| compound | symmetry | case | theory | result | measured |
|---|---|---|---|---|---|
| W2SSe3 | Pmn21 | -2.25% biaxial strain in the (001) plane, other dimensions held | PBE+D3(BJ) | calculated smallest direct gap 0.969 eV | - |
| vanadium pentoxide | I4/mmm, #139 | - | RPBE | volume 16 Å³ per atom | V2O5 (Pmmn): volume 12.91 Å³/atom (diffraction) |